When rhombohedral MgS5Sn4 (R-3m) is calculated with HSE06, the formation enthalpy is -0.56 eV atom⁻¹.

When trigonal MgSe3Zn2 (P3m1) is calculated with PET-OMat-S (machine-learned potential) (remark: without LO-TO splitting), the maximum zone-center phonon frequency (no LO-TO splitting) is 299 cm^-1.

We ran PET-OMAD-S (machine-learned potential) on orthorhombic CuV3 (Cmmm) (remark: without LO-TO splitting) and found that its maximum zone-center phonon frequency (no LO-TO splitting) is 279 cm^-1.

We ran vdW-DF-cx on tetragonal ordered Sc0.75Al0.25N (I4/mmm) (+0.5% biaxial strain in the (001) plane) and found that its energy difference ΔE with respect to the unstrained lattice is 0.642 meV atom⁻¹ and its ⟨σ∥⟩ (tension positive) is 2.170 GPa.

When orthorhombic Al2InN3 (Cmc2_1) is calculated with PBEsol, the atomic volume is 11.9 A^3/atom.

When rhombohedral O3W2 (R-3c) is calculated with vdW-DF3-opt1, the D(E) averaged from about 0.4 eV below to about 0.4 eV above EF is 0.118 states/eV per atom.

We ran r²SCAN on trigonal AgIn2Sn2 (P3m1) and found that its D(E) averaged from about 0.2 eV below to about 0.2 eV above EF is 0.463 states/eV per atom, its free-carrier plasma energy averaged over all directions is 7.421 eV, its ħω_p,ab is 7.021 eV, its free-carrier plasma energy in the c direction is 8.165 eV, its bulk resistivity × MFP, directional mean is 10.33 10⁻¹⁶ Ω m² and its (ρλ)_ab is 11.47 10⁻¹⁶ Ω m².

When RbC (Immm) is calculated with r²SCAN, the atomic volume is 30.4 A^3/atom.

When rhombohedral Mg2Pb3 (R-3m) is calculated with PBEsol, the elastic modulus C11 is 54.05 GPa, the elastic modulus C12 is 39.63 GPa, the elastic modulus C13 is 36.48 GPa, the elastic modulus C33 is 57.21 GPa and the elastic modulus C44 is -3.97 GPa.

We ran PBEsol on tetragonal Ga2PdV (P4/mmm) and found that its Debye temperature (elastic) is 346.3 K.

When PtGa2S4 (C2/m) is calculated with r2SCAN+rVV10, the atomic volume is 20.3 A^3/atom.

When triclinic C7Si4Sn (P1) is calculated with WC (remark: doubtful: it includes the strain energy of another functional's geometry), the formation enthalpy is 0.61 eV atom⁻¹.

We ran r²SCAN on cubic Cu2Lu (Fd-3m) and found that its formation enthalpy is -0.21 eV atom⁻¹.

When triclinic AlBr8InY2 (P-1) (on the lattice of Y2AlInI8) is calculated with r2SCAN+rVV10, the computed energy gap is 2.40 eV.

We ran HSE06 on cubic HfInIr2 (Fm-3m) and found that its computed energy gap is 0.00 eV.

We ran PBEsol on cubic BaFeO3 and found that its atomic volume is 11.7 A^3/atom. In the lab, BaFeO3 (R3m) shows a volume of 13.08 Å³/atom (293 K, diffraction).

When tetragonal CoHf5 (P4/mmm) is calculated with BEEF-vdW, the elastic modulus C33 is 156.3 GPa, the elastic modulus C44 is 60.74 GPa, the Voigt-Reuss-Hill Poisson ratio ν_VRH is 0.308, the longitudinal sound velocity vl (polycrystalline) is 3.803 km s⁻¹, the aggregate shear-wave velocity VS is 2.003 km s⁻¹ and the Debye temperature (elastic) is 245.2 K.

We ran HSE06 on tetragonal Al3NiRu2 (P4/mmm) and found that its formation enthalpy is -0.85 eV atom⁻¹.

We ran HSE06 on rhombohedral GeO6Pb3 (R-3) (on the lattice of Pb3SnO6) and found that its computed minimum direct band gap is 1.498 eV.

When tetragonal NiRuW2 (I4/mmm) (on the lattice of W2RuPt) is calculated with r²SCAN, the average nearest-neighbour interatomic distance is 2.759 angstrom and the average distance from the Ni site to its 12 nearest neighbors is 2.764 angstrom.

When monoclinic AlCl2I (C2/m) is calculated with r2SCAN+D3(BJ), the average distance from the Al site to its 4 nearest neighbors is 2.272 angstrom.

When hexagonal FLi (P6_3/mmc) is calculated with r²SCAN, the total (electronic + ionic) dielectric constant is 6.0. When FLi (cubic, Fm-3m) is measured, the static permittivity is 9.

When cubic CrW3 (Pm-3n) is calculated with rMS-RPBEl, the formation enthalpy is 0.15 eV atom⁻¹.

When trigonal Ba2O9SrZr3 (P3m1) (on the lattice of Ba2SrTi3O9) is calculated with DSH, the computed energy gap is 6.31 eV.